1. CuAl<sub>8</sub> (No. 139): DFT (r2SCAN) calculated density 3.36 g/cm3, E<sub>hull</sub> (compound itself excluded from the hull) 35 meV per atom, E<sub>coh</sub> per atom 3.66 eV per atom, total density of states (TDOS) at E<sub>F</sub> 0.38 per eV per atom
2. BiOI (I4/mmm): r²SCAN+rVV10 total magnetic moment per atom 0.0 μB/atom
3. BiSbCI<sub>2</sub> (No. 156): r²SCAN+rVV10 calculated density 7.18 g/cm3, E<sub>hull</sub> (compound itself excluded from the hull) 807 meV per atom, E<sub>coh</sub> per atom 2.66 eV per atom, total density of states (TDOS) at E<sub>F</sub> 0.06 per eV per atom
4. NbOCl<sub>2</sub> (No. 31): an independent-particle absorption spectrum (r²SCAN+rVV10, shifted to HSE06's gap) optical birefringence at 589 nm 0.729, RI at 589 nm 2.46, computed absorption onset relative to the band gap 0.21 eV
5. PbO (No. 129): DFT (r2SCAN) ion-clamped dielectric constant (r²SCAN) 5.56
6. SrPdH2 (P4/mbm): DFT (r2SCAN) E<sub>hull</sub> (compound itself excluded from the hull) 26 meV per atom, total density of states (TDOS) at E<sub>F</sub> 0.10 per eV per atom
7. LuY<sub>2</sub>C<sub>6</sub> (No. 139): r²SCAN, for the best-conducting or the mean polarisation lowest plasmon energy (best-conducting or mean polarization) 3.10 eV
8. Li2Zn2Se3 (R-3m), temperature: 300, bands: hse06, carriers: holes, doping: 19: r²SCAN's bands fitted to HSE06's (with spin-orbit coupling) energy gap E<sub>g</sub> of the band structure used, at the HSE06+SOC level 2.37 eV
9. Cs2LiCl3 (Cmcm): r²SCAN+rVV10 potential well depth ΔE of the polar state 0.0 meV per atom, polarization switching barrier 0.0 meV per atom
10. Sr<sub>2</sub>AlSbO<sub>6</sub> (No. 146): hybrid DFT (HSE06) computed energy band gap 5.3 eV
11. SrCa<sub>2</sub>Cd<sub>2</sub> (No. 127): r²SCAN, from the optical spectrum free-carrier plasma energy 3.80 eV
12. Rh2Te3 (R-3): PET-OMAD, Reuss's bound at 300 K (on a structure that the potential relaxed and DFT didn't) K<sub>R</sub> (300 K, MLIP) 54 GPa
13. rhombohedral BiI<sub>3</sub>: r²SCAN+rVV10 total (electronic + ionic) dielectric constant 13 [expt.: static permittivity = 54 (rhombohedral, in the basal plane)]
14. 1T-PtSe2 (P-3m1): HSE06+D3 formation energy from the elements -0.5 eV per atom
15. LiLuO<sub>2</sub> (No. 141): DFT (r2SCAN) (remark: without LO-TO splitting) ω<sub>max</sub>(Γ) 525 1/cm
16. ZnScGaO4 (R3m): r²SCAN+rVV10 calculated density 5.18 g/cm3, E<sub>hull</sub> (compound itself excluded from the hull) 39 meV per atom, E<sub>coh</sub> per atom 5.54 eV per atom
17. CaRhH<sub>7</sub> (No. 44): DFT (r2SCAN) total magnetic moment per atom 0.0 μB/atom
18. TaNbSn (No. 139): DFT (r2SCAN) formation energy from the elements -0.1 eV per atom
19. Pd<sub>3</sub>Si (No. 167): DFT (r2SCAN) formation energy from the elements -0.5 eV per atom [expt.: Pd3Si (Pnma): formation enthalpy = -253 kJ/mol, or -0.655 eV/atom (298 K)]
20. SrPb<sub>3</sub>GeSe<sub>5</sub> (No. 8): r²SCAN+rVV10 volume 28 Å³ per atom
21. CsInO (No. 12): r²SCAN+rVV10 calculated density 5.40 g/cm3, E<sub>hull</sub> (compound itself excluded from the hull) 24 meV per atom, E<sub>coh</sub> per atom 3.38 eV per atom
22. Na2ZnNCl (P4/mmm): r²SCAN+rVV10 with independent particles and HSE06's gap, where absorption reaches 1 per μm (remark: by direct transitions alone, 1.29 eV above the indirect gap) absorption onset (α = 1 μm⁻¹) 3.55 eV
23. β-Ga<sub>2</sub>O<sub>3</sub>: a calculation of effective masses (r²SCAN on HSE06's structure, without spin-orbit coupling) avg. m<sub>h</sub>* 3.57 m₀, electron density-of-states effective mass 0.26 m₀, m*<sub>e</sub> along the lightest axis 0.26 m₀, largest principal value of the conduction-band effective mass tensor 0.27 m₀, energy separation to the next conduction band at the CBM 3.39 eV, valence-band DOS effective mass 8.36 m₀ [expt.: electron mass = 0.28 m_e (beta, monoclinic)]
24. TlNi<sub>2</sub>Se<sub>3</sub> (No. 166): DFT (r2SCAN) ion-clamped dielectric constant 21.78
25. MgPtGa (No. 62): DFT (r2SCAN) total magnetic moment per atom 0.0 μB/atom
26. ScMgH<sub>4</sub> (No. 123): r²SCAN+rVV10 volume 9 Å³ per atom
27. RbICl2 (Pnma): r²SCAN+rVV10 total magnetic moment per atom 0.0 μB/atom
28. Pd<sub>2</sub>PtTl<sub>2</sub>In (No. 65): DFT (r2SCAN) volume 21 Å³ per atom
29. RbInBr<sub>2</sub> (No. 129): r²SCAN+rVV10 calculated density 4.08 g/cm3, E<sub>coh</sub> per atom 2.94 eV per atom
30. KLa<sub>3</sub>O<sub>2</sub>N<sub>2</sub> (No. 8): r²SCAN+rVV10 calculated density 5.81 g/cm3, E<sub>coh</sub> per atom 5.86 eV per atom
31. NaSbP<sub>2</sub>Se<sub>6</sub> (No. 4): G₀W₀@r²SCAN (with r²SCAN's spin-orbit coupling added) computed smallest direct gap from G0W0 with spin-orbit coupling 2.75 eV, computed energy of the minimum direct gap above E<sub>g</sub> in G₀W₀ with SO coupling 0.10 eV
32. ZnGaSiAs3 (Cm): r²SCAN+rVV10 effective hole mass m<sub>h</sub>* along the direction of largest mass 14.16 m₀, separation ΔE between the top valence band and the next lower band at the hole band edge 0.36 eV, minimum CB to CB+1 separation ΔE<sub>min</sub> around the CBM 0.90 eV, minimum splitting between the top two valence bands near the VBM 0.29 eV, absolute CBM offset between spin channels 0.00 eV, depth of the highest opposite-spin valence state below the valence band maximum 0.00 eV